First-principles data

[PBEsol] Ge2STe (space group Cm): cell parameter a = 7.113 Å, cell parameter along the b axis = 3.978 Å, c = 13.09 Å
[r2SCAN+D3(BJ)] trigonal selenium: cell parameter a = 4.320 Å, c = 5.019 Å [experiment: a = 4.366, c = 4.954 Å (gray hexagonal)]
[PBE] Sn2Si3C4Ge (space group P3m1), phosphorus-on-carbon substitution (P_C) (next to 3 Si and 1 Sn), 1 in 16: cell parameter a = 3.480 Å, c = 14.50 Å, mean dopant-site bond length (CN = 4) = 2.435 Å, per-atom volume change ΔV/V0 = 2.827 %
[LDA] Ga5PAs4 (space group I-4): cell parameter a = 8.801 Å, c = 5.569 Å
[r2SCAN+D3(BJ)] SnTiS4 (space group P-3m1), arsenic-on-sulfur substitution (As_S) (next to 3 Ti), 6.25% As: cell parameter a = 3.554 Å, c = 11.52 Å, mean dopant-site bond length (CN = 3) = 2.582 Å, per-atom volume change ΔV/V0 = -0.430 %
[PBEsol] B2 PdCu (space group Pm-3m), cobalt-on-copper substitution (Co_Cu), 1 in 16: cell parameter a = 2.961 Å, mean dopant-site bond length (CN = 8) = 2.548 Å, per-atom volume change ΔV/V0 = -0.127 %
[PBE] SiO2 (space group P6322), Ge substituting for Si, 1 in 12: cell parameter a = 5.112 Å, c = 8.679 Å, mean dopant-site bond length (CN = 4) = 1.742 Å, per-atom volume change ΔV/V0 = 0.641 %
[PBE] Ti2C (space group R-3m): cell parameter a = 3.084 Å, c = 14.46 Å, ρ_calc = 4.507 g cm⁻³, average nearest-neighbor distance ⟨dNN⟩ = 2.115 Å, closest atom–atom distance = 2.115 Å
[PBEsol] L11 NiCu, lithium-on-nickel substitution (Li_Ni), 6.25% Li: cell parameter a = 2.475 Å, c = 12.20 Å, mean dopant-site bond length (CN = 12) = 2.493 Å, per-atom volume change ΔV/V0 = 0.246 %
[PBE] NaCl-type tin monoselenide: cell parameter a = 6.034 Å [experiment: a = 6.02 Å (halite, 298 K)]
[PBE+D3(BJ)] BiSb3Te6 (space group Cm): cell parameter a = 15.32 Å, cell parameter along the b axis = 4.261 Å, c = 9.610 Å, ρ_calc = 7.111 g cm⁻³, average nearest-neighbor distance ⟨dNN⟩ = 2.923 Å, β angle of the conventional unit cell = 94.29 degrees
[r2SCAN] GeSiO4 (space group P321): cell parameter a = 5.104 Å, c = 8.888 Å, ρ_calc = 2.728 g cm⁻³, average nearest-neighbor distance ⟨dNN⟩ = 1.659 Å, avg. distance from Ge to its 4 NNs = 1.736 Å
[PBE] BaCuP (space group P63/mmc): cell parameter a = 4.221 Å, c = 9.276 Å [experiment: a = 4.239 Å (X-ray diffraction)]
[r2SCAN] InAlS3 (space group P63/mmc), Sn substituting for In, 25% Sn: cell parameter a = 3.959 Å, c = 15.35 Å, mean dopant-site bond length (CN = 6) = 2.702 Å, per-atom volume change ΔV/V0 = 1.067 %
[r2SCAN] Al2PAs (space group P3m1), selenium-on-phosphorus substitution (Se_P) (site 3 of 3), 1 in 12: cell parameter a = 3.951 Å, c = 19.29 Å, mean dopant-site bond length (CN = 4) = 2.542 Å, per-atom volume change ΔV/V0 = 0.228 %
[PBE] Cd2Be2S3Te (space group P3m1): cell parameter a = 3.903 Å, c = 13.34 Å, ρ_calc = 4.405 g cm⁻³, average nearest-neighbor distance ⟨dNN⟩ = 2.299 Å, closest atom–atom distance = 2.066 Å
[PBEsol] WMoO6 (space group P4cc), tantalum-on-molybdenum substitution (Ta_Mo), 1 in 4: cell parameter a = 5.333 Å, c = 7.905 Å, mean dopant-site bond length (CN = 5) = 1.923 Å
[LDA] selenium monosulfide (space group P4/mmm): cell parameter a = 3.717 Å, c = 2.730 Å, ρ_calc = 4.888 g cm⁻³, average nearest-neighbor distance ⟨dNN⟩ = 2.629 Å, closest atom–atom distance = 2.629 Å [experiment: SeS (phase not stated): density = 3.1 g/cm³]
[PBEsol] MnFe (space group P4/mmm) (remark: doubtful): cell parameter a = 2.425 Å, c = 3.429 Å, ρ_calc = 9.125 g cm⁻³, average nearest-neighbor distance ⟨dNN⟩ = 2.425 Å, closest atom–atom distance = 2.425 Å
[PBE+D3(BJ)] WMoS3Se (space group P3m1): cell parameter a = 3.180 Å, c = 12.27 Å
[PBEsol] argutite (germania), under -2% of biaxial strain in the (001) plane: cell parameter a = 4.342 Å, c = 2.924 Å [experiment: unstrained GeO2 (tetragonal, P42/mnm): a = 4.4, c = 2.9 Å]
[PBEsol] CdHg2S3 (space group P3m1): cell parameter a = 4.153 Å, c = 10.16 Å
[PBE] SnGeS2Se2, 2D sheet: cell parameter a = 3.667 Å, average nearest-neighbor distance ⟨dNN⟩ = 2.537 Å, vertical distance between the top and bottom atoms = 3.024 Å, avg. distance from Sn to its 6 NNs = 2.648 Å, avg. distance from Ge to its 6 NNs = 2.541 Å
[PBE+D3(BJ)] demicheleite-(Cl) (BiSCl) (space group Pnma), Mg substituting for Bi, 1 in 8: cell parameter a = 8.364 Å, cell parameter along the b axis = 3.987 Å, c = 8.966 Å, mean dopant-site bond length (CN = 5) = 2.585 Å, per-atom volume change ΔV/V0 = -1.546 %